DFT results

[r²SCAN] platinum palladium ruthenium silicide (Pt2Pd3RuSi3) (space group Pm), uniaxial ε_[100] = -2.25%, ε⊥ = 0: calculated band gap = 0.00 eV
[GGA-PBE] Fe-Pt-Pd compound Fe2PtPd (space group P4/mmm), (100) biaxial strain, ε = -2%: calculated band gap = 0.00 eV
[vdW-DF-C09] theophrastite (H2NiO2), (0001) biaxial strain, ε = +1.5%: calculated band gap = 0.82 eV; vs lab value: unstrained H2NiO2 (P-3m1): band gap 3.5 eV (powder, UV-Vis diffuse reflectance edge)
[r²SCAN] KCaWNbO6 (space group F-43m), at a pressure of 7.5 GPa: calculated band gap = 0.00 eV
[HSE06] cassiterite (SnO2), +0.75% [100] uniaxial strain: calculated band gap = 2.82 eV; vs lab value: unstrained SnO2 (rutile, P42/mnm): band gap 3.6 eV (single crystal)
[rVV10] NaSbSTe (space group Pmm2): calculated band gap = 0.00 eV
[LDA] scandium aluminum nitride (ScAlN2) (space group Cm), constrained to the ScGaN2 lattice: calculated band gap = 2.35 eV
[rev-vdW-DF2] SnGeSe4 (space group P-3m1), +2.4% uniaxial strain along [0001], other dimensions held: calculated band gap = 0.00 eV
[HSE06@PBE] AlB4N3As2 (space group Cm), at a pressure of 3 GPa: calculated band gap = 0.70 eV
[HSE06] K2TaVO6 (space group Amm2), -0.75% biaxial strain in the (001) plane: calculated band gap = 3.38 eV
[HSE06@PBE] LuAgS2 (space group I41/amd), -1.6% biaxial strain in the (100) plane: calculated band gap = 1.81 eV
[HSE06] SiGe (space group P21/m), (001) biaxial strain, ε = -1% (remark: doubtful: the step to a band edge, which was taken from another method's bands, may not hold here): calculated band gap = 0.92 eV; vs lab value: Si0.5Ge0.5 (alloy, amorphous): optical gap 1.45 eV (film, hydrogenated a-Si,Ge:H, about 50 at.% Ge, glow discharge, Tauc plot)
[PBE0@PBE] MgSiO3 (space group C2/m), at a pressure of 6 GPa: calculated band gap = 7.38 eV; vs lab value: MgSiO3 (enstatite, Pbca) at ambient pressure: band gap 8.8 eV (300 K, normal-incidence specular reflectance)
[HSE06@PBE] yttrium aluminum oxide (YAlO3) (space group R-3c): calculated band gap = 7.06 eV
[HSE06@PBE] LiNbO3-type ZnGeO3 (space group R3c), (10-10) biaxial strain, ε = +1%: calculated band gap = 2.87 eV
[HSE06@PBE] Na3LiI4 (space group P-43m): calculated band gap = 4.80 eV
[HSE06] α-Si3N4, (0001) biaxial strain, ε = -2.25%: calculated band gap = 6.52 eV; vs lab value: unstrained Si3N4 (P31c): optical gap 5.6 eV (powder, diffuse reflectance edge)
[GGA-PBEsol] As3SbSe3Te3 (space group Cm): calculated band gap = 0.00 eV
[HSEsol] GeSi9 (space group I-4), (001) biaxial strain, ε = -2.4%: calculated band gap = 0.80 eV
[LDA] Ir-Rh-Al compound IrRhAl2 (space group P4/mmm), biaxially strained by +2% in the (001) plane, cell otherwise fixed: calculated band gap = 0.00 eV
[LDA] CsKNO8Cl (space group I-4m2): calculated band gap = 0.00 eV
[HSE06@PBE] Cd3ZnSe2Te2 (space group Cm), uniaxial ε_[001] = -3%, ε⊥ = 0: calculated band gap = 1.32 eV
[vdW-DF-C09] ruthenium oxide (RuO4) (space group C2/c): calculated band gap = 2.10 eV
[LDA (VWN)] hexagonal Sb2Te (space group P-3m1): calculated band gap = 0.00 eV